Computed values

When kotoite-type Ni₃(BO₃)₂ is calculated with PBE+U, the static dielectric constant is 8.2.
Experiment gives TiAl (L1_0, P4/mmm) a Young's modulus of 173 GPa (298 K). Experiment gives TiAl (γ, P4/mmm) a shear modulus of 75.7 GPa (298 K) and a Poisson's ratio of 0.238. We ran BEEF-vdW on gamma-TiAl and found that its isotropic shear modulus is 71.6 GPa, its isotropic Young's modulus is 178 GPa, its isotropic Poisson's ratio is 0.245, its elastic constant C11 is 208 GPa, its elastic constant C12 is 57.3 GPa and its elastic constant C13 is 86.6 GPa.
When InF3 (R-3c) is measured, a = 5.41, c = 14.377 Å (diffraction). When InF₃ (indium fluoride) (No. 167) is calculated with PBEsol, the lattice constant a is 5.418 Å and the lattice constant c is 14.446 Å.
When Fe2GeO4 (Fd-3m) is measured, a = 8.411 Å (spinel). We ran optB88-vdW on Fe₂GeO₄ (No. 227) and found that its lattice constant a is 8.425 Å.
We ran HSE06 on Na2O (Fm-3m) and found that its computed least direct gap is 3.47 eV.
Measurements on Tm (P63/mmc) find a bulk modulus of 45.6 GPa (298 K). We ran r²SCAN, Reuss's bound at 300 K on hcp Tm and found that its bulk modulus is 45 GPa.
As measured, CdSiP2 (I-42d) has a smallest direct gap of 2.65 eV (chalcopyrite, 293 K, thermoreflectance). When CdSiP₂ (No. 122) (using the r²SCAN-relaxed structure) is calculated with PBEsol-1/2, the computed least direct gap is 2.53 eV.
When NdPO4 (P21/c) is measured, the volume is 12.14 Å³/atom (diffraction). When NdPO4 (P21/c) is calculated with revTPSS, the volume is 12.3 Å³/atom.
In the lab, Ca2Fe2O5 (Pnma) shows a = 5.39, b = 14.68, c = 5.64 Å (diffraction, on the paper's own axes). When Ca₂Fe₂O₅ (calcium iron oxide) (No. 62) is calculated with vdW-DF3-opt2, the lattice constant a is 5.416 Å, the lattice constant b is 14.676 Å and the lattice constant c is 5.535 Å.
When KTiO(AsO4) (Pna21) is measured, the optical gap is 3.29 eV (along a, polarized transmission). When KTiO(AsO4) (Pna21) is calculated with B3LYP, the computed least direct gap is 5.25 eV.
Measurements on GdB6 (Pm-3m) find a bulk modulus of 190 GPa (single crystal, 298 K, X-ray compression). We ran r²SCAN+rVV10 on GdB6 (Pm-3m) and found that its bulk modulus is 181 GPa.
As measured, MgS (Fm-3m) has a = 5.2 Å (298 K, X-ray powder diffraction). We ran AM05 on niningerite (MgS) and found that its lattice constant a is 5.193 Å.
Measurements on LaRhO3 (Pnma) find a band gap of 1.35 eV. When orthorhombic LaRhO₃ is calculated with PBE, the computed least direct gap is 0.54 eV.
In experiments on CuTe (Pmmn), the volume is 21.37 Å³/atom (diffraction). When vulcanite CuTe (No. 59) is calculated with r²SCAN0, the volume is 23.5 Å³/atom.
We ran vdW-DF-cx on TaMn2 (P63/mmc) (remark: in its own antiferromagnetic order) and found that its magnetic moment is 0.00 μB/atom.
Measurements on CdSiO3 (P21/c) find a volume of 12.62 Å³/atom (293 K, diffraction). We ran r2SCAN on parawollastonite-type CdSiO₃ and found that its volume is 12.7 Å³/atom.
As measured, Pb2MnO4 (P-421c) has a volume of 14.98 Å³/atom (diffraction). When Pb₂MnO₄ (lead manganese oxide) (No. 114) is calculated with vdW-DF2, the volume is 16.8 Å³/atom.
Measurements on Na2SrGeS4 (R3c) find a volume of 23.15 Å³/atom (296 K, diffraction). We ran SCAN on Na₂SrGeS₄ (No. 161) and found that its volume is 23.0 Å³/atom.
Experimentally, ZrSiO4 (I41/amd) has an electronic permittivity of 3.84 (zircon, above 10^12 Hz). We ran BLYP on ZrSiO4 (I41/amd) and found that its electronic permittivity is 4.11.
Experimentally, Ba2YInTe5 (Cmc21) has a band gap of 1.36 eV (powder, diffuse reflectance). When Ba₂YInTe₅ (barium yttrium indium telluride) (No. 36) (r2SCAN+rVV10 optimized structure) is calculated with an optimally tuned hybrid with spin-orbit coupling, the computed least direct gap is 1.63 eV.
When SiS2 (Ibam) is measured, the formation enthalpy is -250 kJ/mol (298 K, thermochemical tables). When orthorhombic SiS₂ (No. 72) is calculated with BEEF-vdW, the formation energy is -0.70 eV/atom.
Experiment gives NbCo2 (Fd-3m) a formation enthalpy of -13.7 kcal/mol (298 K). When C15 NbCo2 (Fd-3m) is calculated with AM05, the formation energy is -0.20 eV/atom.
As measured, Mg2Pb (Fm-3m) has a volume of 26.38 Å³/atom (293 K, diffraction). When antifluorite Mg₂Pb is calculated with rev-vdW-DF2, the volume is 27.1 Å³/atom.
We ran HSE06 on Cs₂Ag₂TiS₄ (cesium silver titanium sulfide) (No. 132) and found that its computed least direct gap is 2.99 eV.
As measured, Hg3Se2Br2 (C2/m) has a = 17.529, b = 9.408, c = 9.775 Å (on the paper's own axes). When Hg₃Se₂Br₂ (No. 12) is calculated with r2SCAN, the lattice constant a is 17.902 Å, the lattice constant b is 9.530 Å, the lattice constant c is 9.918 Å and the cell angle β is 90.61 degrees.
We ran B3LYP on Co4Nb2O9 (P-3c1) (remark: in its own antiferromagnetic order) and found that its magnetic moment is 0.00 μB/atom.
We ran HSE06 on intermetallic ScOs₂ (No. 194) and found that its spin moment of Os is 0.21 μB.
When AsI3 (R-3) (on the r2SCAN+rVV10 structure) is calculated with r²SCAN0, the computed least direct gap is 3.67 eV.
Measurements on ZrCl2 (R3m) find a = 3.382, c = 19.38 Å (diffraction). We ran HSE06 on 3R-ZrCl2 (R3m) and found that its lattice constant c is 22.389 Å.
When khatyrkite (CuAl₂) is calculated with optB86b-vdW, the elastic constant C33 is 192 GPa, the elastic constant C44 is 23.8 GPa and the elastic constant C66 is 46.6 GPa.
Experimentally, LuMnO3 (P63cm) has a = 6.042, c = 11.37 Å (hexagonal, LuMnO3 type, 298 K, cooled from 1100 °C, X-ray diffraction). When hexagonal LuMnO₃ (No. 185) is calculated with r²SCAN0, the lattice constant a is 6.010 Å and the lattice constant c is 11.320 Å.
When UAs₂ (uranium arsenide) (No. 129) is calculated with r²SCAN+D4 (remark: in its own antiferromagnetic order), the magnetic moment is 0.00 μB/atom.